Ti3InS6 [P-3m1]
functional: r2SCAN+rVV10
a-axis lattice constant: 3.403 Å
lattice parameter c: 19.63 Å

monoclinic Cu2SiS3, substitutional Ga impurity at the Si site, 1/6 substitution
functional: GGA-PBEsol
substitution energy E_sub: -0.08 eV

ScTi2Ir9 [P4/mmm], Ag substituting for Ir (site 1 of 4), 11.1% Ag
functional: r²SCAN
density of states within about 0.4 eV of the Fermi energy: 0.743 states/eV per atom

SrNiSiN [P4/nmm], substitutional As impurity at the N site, 1/8 substitution
functional: LDA
remark: doubtful: it includes the strain energy of another functional's geometry
substitution energy E_sub: 2.74 eV

δ-lithium metaaluminate
functional: HSE
a-axis lattice constant: 3.862 Å
lattice parameter c: 8.315 Å
measured: a = 3.887, c = 8.3 Å (δ)

RhGa4 [P-421c], (001) surface, 6.5 Å film
functional: HSE
remark: doubtful: it includes the strain energy of another functional's geometry
surface energy σ: 1.12 J/m2

MnReFe4Al6 [C2/m]
functional: MS0
remark: doubtful: it includes the strain energy of another functional's geometry
formation enthalpy: -0.28 eV per atom

Sc3RhGa2 [P4/mmm]
functional: PET-OMAD-S (machine-learned potential)
Hill shear modulus: 35.28 GPa
Young's modulus (Voigt–Reuss–Hill average): 94.31 GPa
second-order elastic constant C11: 116.3 GPa
second-order elastic constant C12: 98.06 GPa
second-order elastic constant C13: 81.06 GPa
second-order elastic constant C33: 115.2 GPa

NiGe4(001) slab [P4/nbm], 10.4 Å slab
functional: r²SCAN
remark: doubtful
density of states within about 0.2 eV of the Fermi energy: 0.346 states/eV per atom

Cu2CdSiS3Se(010) slab [Cm], 15.5 Å slab
functional: r2SCAN+D3(BJ)-ATM
surface energy σ: 0.74 J/m2

L12 VPd3, substitutional Y impurity at the vanadium site, 1/8 substitution
functional: GGA-PBEsol
density of states within about 0.4 eV of the Fermi energy: 0.903 states/eV per atom
electron spin polarization in an energy window around E_F: 67.96 %
total spin moment per cell: 7.372 μ_B
maximum atom-resolved spin moment: 1.373 μ_B

CsRbPdSe2(100) slab [Imm2], 7.6 Å slab
functional: r2SCAN+SOC
remark: doubtful: it includes the strain energy of another functional's geometry
surface energy σ: 0.59 J/m2

TiCu7Al5 [C2], neutral vacancy on the Cu sublattice (site 3 of 3), 26-site supercell, all Δμ = 0 relative to the elemental phases
functional: HSE
remark: doubtful: it includes the strain energy of another functional's geometry
E_f: 1.14 eV

In4NAs2Sb [R3m], neutral N-on-As antisite (site 1 of 2), 32-atom cell, from the pure elements
functional: MACE-MPA-0 (machine-learned potential)
E_f: 1.33 eV

La2Y3LuO9 [P3m1], neutral Lu-on-Y antisite (site 2 of 3), 45-atom cell, from the pure elements
functional: r2SCAN+D3(BJ)
remark: doubtful: it includes the strain energy of another functional's geometry
E_f: 0.24 eV

NiPdSi2 [P4mm]
functional: r²SCAN
compression modulus: 171 GPa

Rh2NiAl [Fm-3m], (110) surface, 10.4 Å film
functional: LDA
net spin moment: 0.33 μB/atom

Ni2SbTe3 [P-3m1]
functional: r²SCAN
density of states within about 0.4 eV of the Fermi energy: 0.493 states/eV per atom

ordered KI0.5Cl0.5 [P4/mmm]
functional: PBE0
calculated E_g: 6.09 eV

NiAs-type zirconium monotelluride
functional: HSE
density of states within about 0.4 eV of the Fermi energy: 0.316 states/eV per atom

CrIr5 [Amm2]
functional: r²SCAN
minimum optical phonon frequency ω_min at the Γ point (imaginary modes negative): 74.33 cm⁻¹

La2O3 [R-3c]
functional: r²SCAN
formation enthalpy: -3.63 eV per atom
measured: La2O3 (P-3m1): formation enthalpy = -1797 kJ/mol

KGa3 [F222], substitutional Si impurity at the Ga site (5-fold site), 1/18 substitution
functional: LDA
calculated energy of the lowest unoccupied state relative to the highest occupied state: 0.000 eV

scheelite SrWO4 [I41/a]
functional: HLE16
calculated E_g: 4.41 eV

Hf3ZrC2N2 [R3m], O substituting for C (next to 3 Hf and 3 Zr), 1 in 8
functional: r²SCAN
a-axis lattice constant: 3.250 Å
lattice parameter c: 31.84 Å
⟨d⟩ from the doped site to its 6 NNs: 2.347 Å
ΔV_atom/V_atom: -0.471 %

ordered Cs0.2Rb0.8Br(100) slab [Immm], 9.8 Å slab
functional: r²SCAN
ionization energy: 5.66 eV

NbCr6Sn3Ge3 [P3m1]
functional: LDA
density of states within about 0.4 eV of the Fermi energy: 1.155 states/eV per atom

In7N2P2Sb3 [R3m], neutral vacancy on the In sublattice (site 1 of 7), 42-site supercell, all Δμ = 0 relative to the elemental phases
functional: r²SCAN
E_f: 0.22 eV

Hf5Ge3N [P6_3/mcm], neutral C in an interstitial position, 36-site supercell, all Δμ = 0 relative to the elemental phases
functional: r2SCAN+SOC
remark: doubtful: it includes the strain energy of another functional's geometry
E_f: 1.81 eV

L12-ordered Au3Cu, substitutional Nb impurity at the Cu site, 1/8 substitution
functional: r²SCAN
density of states within about 0.4 eV of the Fermi energy: 0.423 states/eV per atom

TiTaMn [I4mm]
functional: r²SCAN
density of states within about 0.2 eV of the Fermi energy: 0.867 states/eV per atom
average Fermi velocity: 3.367 10⁵ m/s

beta-mercuric sulfide, substitutional O impurity at the S site, 12.5% O-doped
functional: r2SCANh
calculated largest gap near E_F: 0.231 eV
calculated energy of the lowest unoccupied state relative to the highest occupied state: 0.231 eV
measured: HgS (F-43m): optical gap = 0.54 eV (film, absorption edge from transmission and reflection)